First-principles data

Within r2SCANh, Sc$_2$TeSe$_3$ in No. 1 (-4.5% biaxial strain parallel to (010), zero out-of-plane strain) is found to have a calculated minimum direct band gap of 1.063 eV.
CdSiBi$_2$ in No. 122 was studied in PET-OMAD-S (machine-learned potential) (remark: without LO-TO splitting), where its highest optical phonon frequency at Γ equals 285 cm-1.
Within DFT-HSE06, AuCuGa$_2$O$_4$ in No. 187 (under an applied pressure of 16 GPa) is found to have a wavenumber of the lowest-lying optical phonon at the Brillouin zone centre (negative if imaginary) of 37.15 cm-1.
Mn2Fe3 in Fmmm (at 3 GPa) was studied in DFT-PBEsol, where its density of states N(E) averaged over approximately E$_F$ ± 0.2 eV equals 1.323 states/eV per atom, its spin polarization near the Fermi level equals 45.15 % and its highest spin moment of any atom equals 2.207 μ_B.
silver orthovanadate in No. 44 was studied in DFT (LDA), where its average volume per atom equals 13.4 A^3/atom. In the lab, Ag3VO4 (C2/c) shows a volume of 14.58 Å³/atom (100 K, diffraction).
AcScSeO$_6$ in No. 149 was studied in DFT-PBEsol, where its static ε$_r$ equals 16.2.
Sc$_9$HfZr$_2$ in No. 71 was studied in DFT-HSE06, where its formation energy per atom equals 0.08 eV/atom.
La$_4$CuAu$_2$Ge in No. 25 was studied in DFT-HSE06, where its formation energy per atom equals -0.68 eV/atom.